{"formula": "chalcopyrite CuInS2", "sg": "I-42d", "case": "at 4.5 GPa", "xc": "r2SCAN", "unit-cell edge length a [angstrom]": 5.421, "lattice parameter c [angstrom]": 10.95, "ρ [g/cm3]": 5.004, "⟨dNN⟩ [angstrom]": 2.312, "min. Cu–1NN distance [angstrom]": 2.264, "distance from Cu to its farthest first-shell neighbor [angstrom]": 2.264, "measured": "CuInS2 (chalcopyrite, I-42d) at ambient pressure: a = 5.528, c = 11.08 Å (298 K), density = 4.75 g/cm³"}
{"formula": "marcasite-type ruthenium dinitride", "case": "under 6 GPa pressure", "xc": "PBEsol", "unit-cell edge length a [angstrom]": 4.045, "unit cell dimension b [angstrom]": 4.833, "lattice parameter c [angstrom]": 2.651, "ρ [g/cm3]": 8.273, "⟨dNN⟩ [angstrom]": 1.570, "min. Ru–1NN distance [angstrom]": 2.029, "measured": "RuN2 (Pnnm): a = 4.073, b = 4.888, c = 2.707 Å (on the paper's own axes)"}
{"formula": "hexagonal lanthanum gallium aluminum germanide (La2GaAl2Ge)", "sg": "P-6m2", "case": "(0001)-plane biaxial strain: -0.5%", "xc": "r2SCAN", "unit-cell edge length a [angstrom]": 4.298, "lattice parameter c [angstrom]": 8.993, "ρ [g/cm3]": 5.473, "⟨dNN⟩ [angstrom]": 2.769, "min. Ga–1NN distance [angstrom]": 2.481, "distance from Ga to its farthest first-shell neighbor [angstrom]": 2.481}
{"formula": "triclinic AgGeHgNaSSe3", "sg": "P1", "case": "(010)-plane biaxial strain: -2%", "xc": "HSE06", "unit-cell edge length a [angstrom]": 5.673, "unit cell dimension b [angstrom]": 5.919, "lattice parameter c [angstrom]": 7.358, "ρ [g/cm3]": 5.296, "⟨dNN⟩ [angstrom]": 2.425, "min. S–1NN distance [angstrom]": 2.218}